Simulation summary

According to DFT-PBE, cubic Mg3ZnS4 (Pm-3m) has a volume of 18 Å³ per atom. At the DFT-PBE level, InGaAl5As7 (Cm) (+2% uniaxial strain along [010]) shows a volume of 25 Å³ per atom. At the MACE-MPA-0+D3(BJ) (machine-learned potential) level, monoclinic germania (C2/c) shows a volume of 13 Å³ per atom. When GeO2 (P42/mnm) is measured, the volume is 9.23 Å³/atom (diffraction). At the PET-OMAD-S (machine-learned potential) level, anhydrite (calcium sulfate) ((100)-plane biaxial strain: -0.5%) shows a volume of 13 Å³ per atom. As measured, unstrained CaSO4 (Cmcm) has a volume of 12.73 Å³/atom (diffraction). According to PET-OMAD-S+D3(BJ) (machine-learned potential), orthorhombic KLiZrS3 (Cmcm) has a volume of 20 Å³ per atom. According to SevenNet-0 (machine-learned potential), Zr3SiO8 (R-3m) has a volume of 11 Å³ per atom. At the DFT (r2SCAN) level, hexagonal lithium indium oxide (P-6m2) shows a volume of 12 Å³ per atom. At the EAM (force field) level, hcp nickel shows a volume of 11 Å³ per atom. Experimentally, Ni (Fm-3m) has a volume of 10.94 Å³/atom (293 K, diffraction). At the LAK level, monoclinic Ir3Te5Se (Cm) ((010)-plane biaxial strain: +0.8%) shows a volume of 25 Å³ per atom. According to MACE-MPA-0 (machine-learned potential), tetragonal SrAl2ZrO6 (P4/mmm) has a volume of 10 Å³ per atom. According to SevenNet-l3i5 (machine-learned potential), orthorhombic HfGe2SiO8 (Pmmm) has a volume of 10 Å³ per atom. According to DFT (LDA), tetragonal Na2Au2TeSe (P4mm) (at 1.5 GPa) has a volume of 21 Å³ per atom. According to DFT-PBE, Ti (Im-3m) has a volume of 17 Å³ per atom. In the lab, it shows a volume of 17.68 Å³/atom (298 K, diffraction). At the PBE+D3(BJ) level, tetragonal lithium hydroxide (P4/nmm) (+0.75% axial strain in the [100] direction) shows a volume of 8 Å³ per atom. In experiments on unstrained LiOH (P4/nmm), the volume is 9.08 Å³/atom (diffraction). At the DFT-PBEsol level, CsSnBr2I (Amm2) shows a volume of 41 Å³ per atom. According to optB88-vdW, tetragonal tungsten disilicide (I4/mmm) has a volume of 14 Å³ per atom. Experiment gives it a volume of 13.48 Å³/atom (diffraction). According to DFT-PBE, tetragonal Mg7V (I4/mmm) ((110)-plane biaxial strain: -2.4%) has a volume of 21 Å³ per atom. At the DFT-PBE level, monoclinic PtNi3Si4 (Pm) ((001)-plane biaxial strain: +1.5%) shows a volume of 13 Å³ per atom. According to DFT (LDA), tetragonal Pb5SSeTe3 (I4mm) (-0.8% axial strain in the [001] direction) has a volume of 30 Å³ per atom. According to PET-OMat-S (machine-learned potential), Ba2Mn2Sb2O (P63/mmc) has a volume of 29 Å³ per atom. Measurements on it find a volume of 27.50 Å³/atom (diffraction). According to PET-MAD-S 1.6 (machine-learned potential), cubic aluminum (Im-3m) has a volume of 16 Å³ per atom. In experiments on Al (Fm-3m), the volume is 16.60 Å³/atom (diffraction). According to DFT-PBEsol, rhombohedral AlB5N6 (R3) has a volume of 7 Å³ per atom. According to PET-OMat-S (machine-learned potential), PtAgCu4 (Cm) has a volume of 14 Å³ per atom. At the MACE-MPA-0 (machine-learned potential) level, kagome LuMn6Sn6 (P6/mmm) ((0001)-plane biaxial strain: +2%) shows a volume of 19 Å³ per atom. According to rev-vdW-DF2, Ga2AlB3N6 (R3) has a volume of 11 Å³ per atom. At the DFT-PBE level, tetragonal LiPSe2 (P4/mmm) shows a volume of 18 Å³ per atom. According to PW91, Nb (Fm-3m) has a volume of 19 Å³ per atom. When Nb (Im-3m) is measured, the volume is 18.07 Å³/atom (diffraction). At the DFT (LDA) level, trigonal HfZr2S6 (P-3m1) ((0001)-plane biaxial strain: -3%) shows a volume of 18 Å³ per atom. At the DFT-PBEsol level, SrBaRhO4 (I4mm) shows a volume of 14 Å³ per atom. According to LAK, trigonal SiGe (P3m1) (at 3 GPa) has a volume of 21 Å³ per atom. According to LAK, SbB3O6 (C2) has a volume of 11 Å³ per atom. At the DFT-PBEsol level, triclinic Ti2SiGeN4O2 (P1) ((001)-plane biaxial strain: -1%) shows a volume of 15 Å³ per atom.